Simulation summary

Within vdW-DF2, caesium manganese bromide in #194 is found to have an isotropic shear modulus of 6.12 GPa, an orientation-averaged Young's modulus of 16.2 GPa, an orientation-averaged Poisson's ratio of 0.327, a C11 of 27.6 GPa, a C12 of 11.0 GPa and a C13 of 6.8 GPa.

Within rVV10, zirconium dodecaboride in #225 is found to have a formation enthalpy of -0.20 eV/atom.

MnPb2O4 in #114 was studied in revPBE (remark: in its own antiferromagnetic order), where its net spin moment equals 0.00 μB per atom.

As measured, Os2Y (P63/mmc) has a formation enthalpy of -74.4 kJ/mol (powder, direct synthesis calorimetry at 1473 K). hexagonal Laves phase Os2Y was studied in PBEsol, where its formation enthalpy equals -0.27 eV/atom.